DFT results

| crystal | space group | system | theory | remark | result | experiment |
|---|---|---|---|---|---|---|
| YCuCoP₂(1 0 0) surface | I-4m2 | slab thickness = 7.7 Å | DFT (LDA) | - | DOS near EF (about ±0.2 eV) 0.571 states/eV per atom | - |
| Zn₅S₃Se₂(11-20) surface | R3m | slab thickness = 5.9 Å | RPBE | - | electron affinity χ 3.16 eV | - |
| Ge₂Si₃(0 0 1) surface | C2/m | 16.0-Å-thick slab passivated with hydrogen | AM05 | - | ionization potential (IP) 4.57 eV | - |
| Pd₂InAs(1 0 0) surface | Pmn2₁ | slab thickness = 5.3 Å | DFT (LDA) | - | avg. NN distance rNN 2.491 Å; slab thickness d between the centres of the outermost atoms 3.474 Å; shortest nearest-neighbor distance 2.425 Å | - |
| hexagonal Na3P | P63/mmc | Si substituting for P, 1 in 6 | DFT (PBE) | doubtful: it includes the strain energy of another functional's geometry | substitutional energy 2.28 eV | - |
| HfTa2ZrSi4 | Pmm2 | neutral Hf vacancy, 32-atom cell | DFT (r2SCAN) | - | average outward breathing displacement of the defect's nearest neighbours -0.065 Å; maximum change in position of a host atom 0.247 Å | - |
| Cs2AgSbCl6 | I4/mmm | S substituting for Cl, 1 in 18 | DFT (PBE) | doubtful: it includes the strain energy of another functional's geometry | substitutional energy 2.07 eV | - |
| Mg₃ZnS₂O₂ | Cmmm | - | DFT (PBEsol) | - | θD from the mean sound velocity 580.3 K | - |
| Cs₂HfCl₆ | Fm-3m | tellurium substituting for chlorine, 1 out of 24 | DFT (PBEsol) | - | calculated largest spacing between adjacent energy levels near the Fermi level 2.326 eV; calculated E_LUMO − E_HOMO 0.000 eV | undoped Cs2HfCl6 (Fm-3m): optical gap 5.6 eV (powder, photoluminescence excitation maximum of the intrinsic 375 nm emission) |
| chalcopyrite CuInSe₂(1 1 0) surface | - | slab thickness = 6.1 Å | hybrid DFT (HSE06) | - | electron affinity χ 4.24 eV | CuInSe2 (I-42d): electron affinity 4.6 eV |
| 1T-PtSe₂ | P-3m1 | phosphorus substituting for selenium, +1.6% (0001) epitaxial strain, dopant fraction 1/18 | DFT (LDA) | doubtful: it includes the strain energy of another functional's geometry | substitutional energy 0.16 eV | - |
| Al₂InGa₉Se₃S₉ | P31m | - | PBE+D3(BJ) | - | ρ 3.998 g/cc; avg. NN distance rNN 2.381 Å; a-axis lattice constant 6.341 Å; length of lattice vector c 15.77 Å; mean separation ⟨d⟩ between indium and its 4 closest neighbors 2.563 Å; mean separation ⟨d⟩ between aluminum and its 4 closest neighbors 2.355 Å | - |
| La₅Sn₃ | P6₃/mcm | gallium substituting for tin, with 16.7% gallium | DFT (r2SCAN) | - | DOS near EF (about ±0.4 eV) 0.913 states/eV per atom | - |
| SnGeSSe | R3m | - | DFT (LDA) | - | calculated E_LUMO − E_HOMO 0.186 eV | - |
| Cd3ZnTe2Se2 | Cmm2 | - | DFT (LDA) | - | calculated bandgap 0.45 eV | - |
| CoNi₂Si₆(1 0 0) surface | Immm | slab thickness = 7.5 Å | DFT (r2SCAN) | - | workfunction 4.99 eV | - |
| In2PSb | P3m1 | neutral P-on-In antisite (next to 1 P and 3 Sb), 36-atom cell | DFT (r2SCAN) | - | average outward breathing displacement of the defect's nearest neighbours -0.069 Å; maximum change in position of a host atom 0.173 Å | - |
| Heusler MnCo₂Ge | - | vanadium substituting for manganese, with 25% vanadium | DFT (PBEsol) | - | a-axis lattice constant 5.667 Å; doped-site bond distance d_avg, averaged over the 8 nearest neighbours 2.432 Å; relative change in mean atomic volume 0.810 % | - |
| ScAlN₂ | P4/mmm | - | DFT (PBEsol) | - | Hill-averaged shear modulus GH 177.7 GPa; E_VRH 422.6 GPa; mixing energy relative to ScN and AlN in the Fm-3m structure 190.7 meV atom⁻¹; isotropic Poisson ratio (VRH) 0.190; longitudinal wave velocity of the polycrystalline aggregate 10.54 km s⁻¹; polycrystalline shear wave velocity 6.526 km s⁻¹ | - |
| ScVGe4 | F222 | (110) surface, 4.4 Å film | DFT (PBE) | - | surface energy γ 0.89 J m-2 | - |
| Al₃GaO₆ | R3 | neutral aluminum vacancy defect (site 3 of 3), 40-atom cell, μi = μi(pure element) | DFT (PBEsol) | - | E_form 12.30 eV | - |
| Si₃Ge₂Sn | P3m1 | - | DFT (PBE) | - | ΔHf 0.10 eV/atom | - |
| H₂Cd₂O₂BrCl(11-20) surface | P3m1 | slab thickness = 3.7 Å | DFT (PBEsol) | - | electron affinity χ 4.04 eV | - |
| GeSi3C4 | P3m1 | B substituting for C (site 4 of 4), 1 in 16 | DFT (PBE) | - | calculated largest spacing between adjacent energy levels near the Fermi level 1.751 eV; calculated E_LUMO − E_HOMO 0.000 eV | - |